spinel MnV2O4
functional: BLYP
net moment: 0.14 μB/atom
observed: saturation moment per atom = 0.293 μB (spinel, 4 K)

full-Heusler Mn2VGa
functional: BLYP
net moment: 0.49 μB/atom
observed: saturation moment per atom = 0.47 μB (polycrystal, 5 K, magnetometry)